Calculations on ordered CaAuAs0.5P0.5 [P3m1] with PET-MAD-S 1.6 (machine-learned potential) (remark: without LO-TO splitting) yield a highest phonon wavenumber at q = 0 (without LO–TO splitting) of 216 cm⁻¹.
Calculations on CaNiSi3 [I4mm] with SevenNet-0 (machine-learned potential) (remark: without LO-TO splitting) yield a highest phonon wavenumber at q = 0 (without LO–TO splitting) of 353 cm⁻¹.
With r²SCAN, we obtain for SrFI [P4/nmm] (remark: without LO-TO splitting) a highest phonon wavenumber at q = 0 (without LO–TO splitting) of 297 cm⁻¹.
With r²SCAN, we obtain for MgHgTe2 [P3m1] (at 1 GPa) (remark: without LO-TO splitting) a highest phonon wavenumber at q = 0 (without LO–TO splitting) of 252 cm⁻¹.
With r²SCAN, we obtain for Ag2GeTe2S [Cmc21] (at 3 GPa) (remark: without LO-TO splitting) a highest phonon wavenumber at q = 0 (without LO–TO splitting) of 338 cm⁻¹.
With optPBE-vdW, we obtain for CdAs2 [I4122] (-4.5% biaxial strain parallel to (110), zero out-of-plane strain) (remark: without LO-TO splitting) a highest phonon wavenumber at q = 0 (without LO–TO splitting) of 252 cm⁻¹.
Calculations on V4Mo [R-3m] (at 4 GPa) with r²SCAN (remark: without LO-TO splitting) yield a highest phonon wavenumber at q = 0 (without LO–TO splitting) of 274 cm⁻¹.
Calculations on Y2IrSi [Amm2] (ε_[001] = -2%, uniaxial) with PET-OMat-S (machine-learned potential) (remark: without LO-TO splitting) yield a highest phonon wavenumber at q = 0 (without LO–TO splitting) of 314 cm⁻¹.
Calculations on chalcopyrite ZnSnP2 with r²SCAN (remark: without LO-TO splitting) yield a highest phonon wavenumber at q = 0 (without LO–TO splitting) of 356 cm⁻¹.
With LDA, we obtain for Ga4SnSb2Te [I-42m] (at 4 GPa) (remark: without LO-TO splitting) a highest phonon wavenumber at q = 0 (without LO–TO splitting) of 260 cm⁻¹.
Calculations on SnCdSe2 [P63mc] (same cell size and shape as SnZnSe2) with rev-vdW-DF2 (remark: without LO-TO splitting) yield a highest phonon wavenumber at q = 0 (without LO–TO splitting) of 216 cm⁻¹.
Calculations on MoSi5C6 [P3m1] with GFN1-xTB (tight binding) (remark: without LO-TO splitting) yield a highest phonon wavenumber at q = 0 (without LO–TO splitting) of 787 cm⁻¹.
Calculations on ordered Si0.5Ge0.25Sn0.25 [P-4m2] with PET-OMAD-S (machine-learned potential) (remark: without LO-TO splitting) yield a highest phonon wavenumber at q = 0 (without LO–TO splitting) of 369 cm⁻¹.
With PBEsol, we obtain for ordered Al0.2Sc0.6Ga0.2N [R3m] (remark: without LO-TO splitting) a highest phonon wavenumber at q = 0 (without LO–TO splitting) of 698 cm⁻¹.
Calculations on IrCu8 [I4/mmm] (ε_[110] = +0.75%, uniaxial) with r²SCAN (remark: without LO-TO splitting) yield a highest phonon wavenumber at q = 0 (without LO–TO splitting) of 241 cm⁻¹.
With PET-OMat-S (machine-learned potential), we obtain for WNi6Zn [P4/mmm] (+2% biaxial strain parallel to (001), zero out-of-plane strain) (remark: without LO-TO splitting) a highest phonon wavenumber at q = 0 (without LO–TO splitting) of 256 cm⁻¹.
Calculations on r-BN [R3m] (ε_[11-20] = +1%, uniaxial) with rev-vdW-DF2 (remark: without LO-TO splitting) yield a highest phonon wavenumber at q = 0 (without LO–TO splitting) of 1328 cm⁻¹. Measurements on unstrained BN (rhombohedral, ABC stacking, R3m) find a highest zone-centre phonon of 1366 cm⁻¹ (powder, Raman spectroscopy).
Calculations on γ''-NbNi3 [I4/mmm] with SG4 (remark: without LO-TO splitting) yield a highest phonon wavenumber at q = 0 (without LO–TO splitting) of 248 cm⁻¹.
Calculations on MgIn2Se4 [P-42m] with r²SCAN (remark: without LO-TO splitting) yield a highest phonon wavenumber at q = 0 (without LO–TO splitting) of 289 cm⁻¹.
With r²SCAN, we obtain for Ga3NP2 [Pmm2] (remark: without LO-TO splitting) a highest phonon wavenumber at q = 0 (without LO–TO splitting) of 595 cm⁻¹.
With PET-OMAD-S (machine-learned potential), we obtain for ZrRh2Pd [P4/mmm] (remark: without LO-TO splitting) a highest phonon wavenumber at q = 0 (without LO–TO splitting) of 215 cm⁻¹.
With MACE-MPA-0 (machine-learned potential), we obtain for ordered BaFeRhSb0.5As1.5 [C2] (remark: without LO-TO splitting) a highest phonon wavenumber at q = 0 (without LO–TO splitting) of 235 cm⁻¹.
Calculations on SrPtO3 [Imma] (+2% biaxial strain parallel to (100), zero out-of-plane strain) with PBEsol (remark: without LO-TO splitting) yield a highest phonon wavenumber at q = 0 (without LO–TO splitting) of 569 cm⁻¹.
With GFN1-xTB (tight binding), we obtain for Ga3Al2BAs6 [P3m1] (remark: without LO-TO splitting) a highest phonon wavenumber at q = 0 (without LO–TO splitting) of 587 cm⁻¹.